First-principles data

Within r²SCAN+rVV10, C in Immm is found to have an incompressibility of 47 GPa. Experimentally, C (diamond, Fd-3m) has a bulk modulus of 442 GPa.
TaO2Br in Im-3 was studied in r2SCAN, where its incompressibility equals 68 GPa.
Within r²SCAN+rVV10, Rb11Bi5O12 (rubidium bismuth oxide) in Cm is found to have an incompressibility of 27 GPa.
Ta2VN3 in P-62m was studied in r2SCAN, where its incompressibility equals 316 GPa.
V2CSb in P63/mmc was studied in r2SCAN, where its incompressibility equals 152 GPa.
Within r2SCAN, Zr7B2N6 in P-3m1 is found to have an incompressibility of 258 GPa.
Within r²SCAN+rVV10, MgSi2B2 in P-3m1 is found to have an incompressibility of 97 GPa.
Cs2CuSbSe4 in Fddd was studied in r2SCAN, where its incompressibility equals 12 GPa.
Within r²SCAN+U, MnFeO2 (manganese iron oxide) in I-42d is found to have an incompressibility of 122 GPa.
Tl2MgNiGaAl9F36 in P-1 was studied in r2SCAN, where its incompressibility equals 55 GPa.
Within r²SCAN+rVV10, 6R-TaS2 is found to have an incompressibility of 54 GPa.
Within r2SCAN, CoAl6Si2 in P-62m is found to have an incompressibility of 104 GPa.
Mg2CuIn intermetallic in P4/mmm was studied in PBEsol, where its incompressibility equals 56 GPa.
La2MgNS2 in P-3m1 was studied in r²SCAN+rVV10, where its incompressibility equals 95 GPa.
Pr3Os4Ge13 (praseodymium osmium germanide) in Pm-3n was studied in r2SCAN, where its incompressibility equals 123 GPa.
Within r2SCAN, MgB2C2 in Pbcn is found to have an incompressibility of 165 GPa.
Within r²SCAN+U, NbVO5 (niobium vanadium oxide) in P21/c is found to have an incompressibility of 36 GPa.
Y2BiThO4 in P4/mmm was studied in r2SCAN, where its incompressibility equals 96 GPa.
Within r2SCAN, La2NdTe3 (lanthanum neodymium telluride) in P-62m is found to have an incompressibility of 55 GPa.
millerite (NiS) in R3m was studied in r2SCAN, where its incompressibility equals 75 GPa. In experiments on it, the bulk modulus is 111 GPa (single crystal, single-crystal X-ray diffraction to 34.7 GPa).
MgSiAs2 in P41212 was studied in r2SCAN, where its incompressibility equals 58 GPa.
Within r²SCAN+U, KFePtO4 in P-1 is found to have an incompressibility of 75 GPa.
Within r2SCAN, double perovskite Sr2AlTaO6 is found to have an incompressibility of 188 GPa.
Within r2SCAN, SiOS in I-43m is found to have an incompressibility of 12 GPa.